{"compound": "Rh4V3Ge6", "space_group": "I4/mmm", "method": "PBE", "V/N [Å³ per atom]": 15.6}
{"compound": "intermetallic Mn6IrPd", "space_group": "P-6m2", "system": "ε_[0001] = +1.6%, uniaxial", "method": "PET-OMAD-S (machine-learned potential)", "V/N [Å³ per atom]": 11.4}
{"compound": "lanthanum yttrium oxide LaYO3", "space_group": "P-3m1", "system": "-1.6% equibiaxial strain in (0001)", "method": "LDA", "V/N [Å³ per atom]": 14.0}
{"compound": "Pb7S5Te2", "space_group": "C2/m", "method": "PBEsol", "V/N [Å³ per atom]": 27.8}
{"compound": "lead tin oxide PbSnO2", "space_group": "R3m", "system": "+1.5% equibiaxial strain in (0001)", "method": "PET-MAD-S 1.6 (machine-learned potential)", "V/N [Å³ per atom]": 18.9}
{"compound": "VSn2S2Se4", "space_group": "C2/m", "method": "PBE+D3(BJ)", "V/N [Å³ per atom]": 22.5}
{"compound": "scandium tantalum oxide ScTaO4", "space_group": "Cmc21", "system": "6 GPa", "method": "PBEsol", "V/N [Å³ per atom]": 11.9}
{"compound": "beta-quartz GeO2", "space_group": "P6222", "method": "SevenNet-l3i5+D3(BJ) (machine-learned potential)", "V/N [Å³ per atom]": 16.5, "experimental value": "GeO2 (P42/mnm): volume 9.22 Å³/atom (diffraction)"}
{"compound": "BaSnS2", "space_group": "P21/c", "system": "+2% uniaxial strain along [010]", "method": "PBEsol", "V/N [Å³ per atom]": 28.5, "experimental value": "unstrained BaSnS2 (P21/c): volume 28.57 Å³/atom (diffraction)"}
{"compound": "In3P2As", "space_group": "P-3m1", "method": "r2SCAN", "V/N [Å³ per atom]": 21.5}
{"compound": "ordered In0.5Al0.5Sb", "space_group": "Cm", "system": "+1.5% equibiaxial strain in (010)", "method": "PET-MAD-S 1.6 (machine-learned potential)", "V/N [Å³ per atom]": 32.7}
{"compound": "ordered La5Ge1.5Si1.5", "space_group": "P-62m", "method": "MACE-MPA-0 (machine-learned potential)", "V/N [Å³ per atom]": 29.3}
{"compound": "ordered Ge0.625Si0.375", "space_group": "Cm", "method": "LDA", "V/N [Å³ per atom]": 21.4}
{"compound": "intermetallic CoPtNi", "space_group": "P3m1", "method": "EAM (force field)", "V/N [Å³ per atom]": 12.2}
{"compound": "Pb2GeSe3", "space_group": "P-3m1", "system": "-0.5% equibiaxial strain in (10-10)", "method": "PBE", "V/N [Å³ per atom]": 27.5}
{"compound": "Fe2Co2Ni", "space_group": "R3m", "method": "EAM (force field)", "V/N [Å³ per atom]": 11.3}